* HfTaSe4, sheet, -2% biaxial strain in its plane: WC N(E) within ~0.2 eV of E$_{F}$ 0.345 states/eV per atom
* trigonal SnSi$_{2}$Ge$_{3}$ in P3m1, trigonal, ε_[1$\bar{1}$00] = +2.4%, uniaxial: PBE+SOC N(E) within ~0.2 eV of E$_{F}$ 0.031 states/eV per atom
* monoclinic LiNbO$_{3}$ in C2/m, monoclinic, ε_[100] = +0.8%, uniaxial: PBEsol volume 12.0 Å³/atom [lab value: unstrained LiNbO3 (R3c): volume 10.61 Å³/atom (293 K, diffraction)]
* tetragonal ScMn$_{4}$Ga$_{4}$Al$_{4}$ in I4/mmm, tetragonal: PBE theoretical band gap on the k-point mesh, which may exceed the true gap (0 if below 0.1 eV) 0.00 eV
* ZnRh2O4 in Fd-3m: PBE lowest optical-branch frequency at the BZ center (negative for an imaginary mode) 157.6 cm⁻¹, n$_{e}$ − n$_{o}$ 0.000
* tetragonal VAl in P4/mmm, tetragonal: PBE theoretical density 4.531 g/cm³, mean nearest-neighbour (NN) spacing 2.662 angstrom, unit cell dimension a 2.662 angstrom, c-axis length 4.029 angstrom, mean V-site bond distance (CN = 12) 2.726 angstrom
* Sr2Co5Cd5 in P-6m2: SevenNet-l3i5 (machine-learned potential) enthalpy of formation 0.07 eV per atom
* rhombohedral In$_{3}$AlAs$_{4}$ in R3m, rhombohedral, biaxial ε$_{∥}$ = +0.75%, (0001) plane: PBEsol strain-induced change in total energy 1.164 meV atom⁻¹, mean in-plane normal stress in the tension-positive convention 0.893 GPa